Calculated properties

r²SCAN gives Zn4Si [I4/m] a volume of 14.6 Å³/atom.
Experimentally, Y2GeO5 (C2/c) has a volume of 14.09 Å³/atom (300 K, diffraction). r²SCAN gives yttrium oxyorthogermanate [C2/m] a volume of 12.9 Å³/atom.
r2SCAN+rVV10 predicts that Pb<sub>3</sub>CdS<sub>4</sub> [Pm-3m] has a volume of 24.8 Å³/atom.
In experiments on LiCl (Fm-3m), the volume is 17.00 Å³/atom (diffraction). r²SCAN predicts that LiCl [F-43m] has a volume of 20.4 Å³/atom.
r2SCAN+rVV10 predicts that NbNS [P2<sub>1</sub>3] has a volume of 14.2 Å³/atom.
r²SCAN predicts that W<sub>4</sub>FeB<sub>4</sub> [Amm2] has a volume of 10.3 Å³/atom.
HSE06+D3 predicts that Sn2SbS2I3 [Cmc21] has a volume of 29.8 Å³/atom.
r2SCAN+U gives NiO2 [Fd-3m] a volume of 10.0 Å³/atom.
GGA-PBEsol gives ThRu<sub>4</sub>As<sub>10</sub>P<sub>2</sub> [C2/m] a volume of 17.5 Å³/atom.
r²SCAN predicts that NdB<sub>2</sub>C [R-3m] has a volume of 12.3 Å³/atom.
In experiments on Ca3SiO5 (R3m), the volume is 13.10 Å³/atom (diffraction). PBE0 gives rhombohedral alite (C3S) a volume of 13.7 Å³/atom.
r²SCAN predicts that YSc<sub>2</sub>Zr<sub>2</sub>N<sub>5</sub> [R-3m] has a volume of 12.3 Å³/atom.
r²SCAN predicts that Zn2BiSb3 [P41] has a volume of 32.2 Å³/atom.
optB86b-vdW predicts that Ba8Pt3Cu [R-3m] has a volume of 43.5 Å³/atom.
HSE gives YBiO<sub>3</sub> [R-3] a volume of 18.9 Å³/atom.
HSE gives Cs<sub>2</sub>Tl<sub>8</sub>LuAl<sub>9</sub>Ge<sub>10</sub>O<sub>40</sub> [P-4] a volume of 19.2 Å³/atom.